Compound  Space group  measured  Method  Result
monoclinic AlPt$_2$Co$_2$  C2/m, No. 12  -  MACE-MPA-0 (machine-learned potential)  G$_{VRH}$ 67.40 GPa; Hill Young's modulus E$_H$ 182.3 GPa; VRH Poisson's ratio 0.352; longitudinal sound velocity v$_l$ (polycrystalline) 4.746 km/s; polycrystalline transverse sound velocity 2.266 km/s; θ$_D$^el 318.4 K
LaAuN  P4/nmm  -  PET-MAD-S 1.6 (machine-learned potential)  G$_{VRH}$ 55.39 GPa; Hill Young's modulus E$_H$ 143.2 GPa; elastic tensor component C$_{11}$ 193.5 GPa; elastic tensor component C$_{12}$ 98.58 GPa; elastic tensor component C$_{13}$ 65.78 GPa; elastic tensor component C$_{33}$ 190.7 GPa
triclinic AgIn$_3$Au$_4$Sr$_4$  P1, No. 1  -  PET-OMAD-S (machine-learned potential)  G$_{VRH}$ 15.88 GPa; Hill Young's modulus E$_H$ 43.24 GPa; ω$_{max}$(Γ) of the simulation cell 145.8 cm-1; energy relative to the composition-weighted average of SrAuAg and SrAuIn in their C2/m forms 8.712 meV/atom; VRH Poisson's ratio 0.362; longitudinal sound velocity v$_l$ (polycrystalline) 2.910 km/s
tetragonal HfSiO$_4$  I$\bar{4}$m2, No. 119  HfSiO4 (I41/amd): Young's modulus 297 GPa (powder, nanoindentation)  DFT-PBEsol  G$_{VRH}$ 21.81 GPa; Hill Young's modulus E$_H$ 61.47 GPa; VRH Poisson's ratio 0.409; longitudinal sound velocity v$_l$ (polycrystalline) 6.598 km/s; polycrystalline transverse sound velocity 2.587 km/s